Calculated properties

Calculations on the (100) surface plane of Ba1 Co1 Ni1 P2 (I-4m2, tetragonal) (film thickness 7.6 Å) with MACE-MPA-0 (machine-learned potential) yield a surface formation energy of 0.92 J/m².
With r²SCAN+rVV10, we obtain for a substitutional Cd impurity at the Ga site (Cd_Ga) in Fe6 Ga1 V1 (P4/mmm, tetragonal) (1 out of 4) (remark: doubtful) an electronic DOS in a window of about ±0.4 eV centered on the Fermi energy of 0.584 states/eV per atom, a spin polarisation near the Fermi level of -26.09 %, a total magnetization of the cell of 52.58 μ_B and a largest local spin magnetic moment μ_spin of 2.740 μ_B.
Calculations on a substitutional Pd impurity at the Ag site (PdAg) (site 2 of 2) in Ag2 Cu1 P1 Te4 (I-4, tetragonal) (1 out of 8) with PET-OMat-S (machine-learned potential) yield a ΔE_sub of -0.05 eV.
With DFT-LDA, we obtain for a two-dimensional crystal of Hf1 S4 Se4 Sn3 (Cm, monoclinic) (1 layer thick) (remark: doubtful) a VBM depth below vacuum of 6.37 eV.
With HSE06 hybrid DFT, we obtain for Al8 Ca3 La1 (R3m, rhombohedral) an elastic stiffness coefficient c33 of 116.9 GPa, an elastic stiffness coefficient c44 of 44.21 GPa and a Poisson's ratio νH in the Hill approximation of 0.221.
With DFT-LDA, we obtain for Li substituting for Ga (12-fold site) in ZrIrGa5 (P4/mmm) (1 in 20) an electronic DOS in a window of about ±0.4 eV centered on the Fermi energy of 0.350 states/eV per atom.
Calculations on Au1 Nb3 (Pm-3n, cubic) with DFT-LDA yield an electronic DOS in a window of about ±0.4 eV centered on the Fermi energy of 1.179 states/eV per atom.
With rev-vdW-DF2, we obtain for a neutral In-on-Al antisite in InGa2Al2N5 (Imm2) (30-atom cell) a theoretical widest DOS gap near the Fermi level EF of 1.666 eV and a theoretical gap between the highest occupied and lowest unoccupied levels of 1.666 eV.
With HSE06 hybrid DFT, we obtain for Sc substituting for Ba (site 2 of 2) in Ba3W2O9 (R-3m) (1 in 6) (remark: doubtful) a total magnetization of the cell of 1 μ_B.
With optB88-vdW, we obtain for a (100) film of Ca2MgPt2 (about 9 Å thick, with Cd for the outermost Ca) (remark: doubtful) an electronic DOS in a window of about ±0.2 eV centered on the Fermi energy of 0.340 states/eV per atom.
With DFT (PBEsol), we obtain for the (010) surface of Li3SbNi2O6 (C2/m) (8.9 Å film) a surface formation energy of 1.22 J/m².
Calculations on a neutral Ti vacancy in TiVSi4 (C2/m) (36-atom cell) with HSE06 hybrid DFT yield an electronic DOS in a window of about ±0.4 eV centered on the Fermi energy of 0.258 states/eV per atom.
With r2SCAN meta-GGA, we obtain for Tm2Ni2Al (Immm) an electronic DOS in a window of about ±0.2 eV centered on the Fermi energy of 1.592 states/eV per atom, a spin polarisation near the Fermi level of -60.76 % and a largest local spin magnetic moment μ_spin of 1.631 μ_B.
With DFT (PBEsol), we obtain for Ba4Ag3Al (Pmm2) a ΔEf of -0.20 eV per atom.
With r²SCAN+D3(BJ), we obtain for Bi4 Ni3 Pd1 Zr4 (Fmm2, orthorhombic) an electronic DOS in a window of about ±0.4 eV centered on the Fermi energy of 0.622 states/eV per atom.
Calculations on the (010) surface plane of dithallium triselenide (Tl2Se3) (C2/c, monoclinic) (film thickness 12.6 Å) with GAM yield a theoretical VBM–CBM gap of 0.73 eV.
Calculations on the (10-10) surface plane of Au1 Ca6 Sb2 (P-62m, hexagonal) (film thickness 14.2 Å) with DFT (PBEsol) yield a work function Φ of 2.76 eV.
With r²SCAN+D3(BJ)-ATM, we obtain for a substitutional Bi impurity at the S site (BiS) (site 3 of 4) in Pt4 S4 Se3 Te1 (Pm, monoclinic) (1 out of 8) an electronic DOS in a window of about ±0.4 eV centered on the Fermi energy of 0.244 states/eV per atom.
Calculations on a substitutional P impurity at the Mo site (PMo) in ε-molybdic oxide (6.25% P doping) with HSE06 hybrid DFT (remark: doubtful) yield a theoretical widest DOS gap near the Fermi level EF of 2.266 eV. As measured, undoped MoO3 (orthorhombic alpha-MoO3, Pnma) has a band gap of 3.2 eV.
With MACE-MPA-0 (machine-learned potential), we obtain for Ba2Cu2Cd2S5 (C2/m) a ΔEf of -1.03 eV per atom.
With DFT (PBEsol), we obtain for a slab cut parallel to the (110) plane of Co1 Fe1 Zn1 (~10 Å thick, outermost Co replaced by Ni) an electronic DOS in a window of about ±0.2 eV centered on the Fermi energy of 0.730 states/eV per atom, a spin polarisation near the Fermi level of -42.59 % and a largest local spin magnetic moment μ_spin of 2.710 μ_B.
With HISS+SOC, we obtain for the (100) surface plane of Ag1 Ba1 Bi1 (P4/nmm, tetragonal) (film thickness 7.5 Å) a theoretical VBM–CBM gap of 0.57 eV.
With DFT-LDA, we obtain for rock salt scandium monosulphide (Fm-3m, cubic) an electronic DOS in a window of about ±0.4 eV centered on the Fermi energy of 0.558 states/eV per atom.
Calculations on Ba4 Bi3 Hg4 K4 Sb1 (P-43m, cubic) with DFT (PBEsol) yield a linear birefringence (e-ray index minus o-ray index) of 0.000.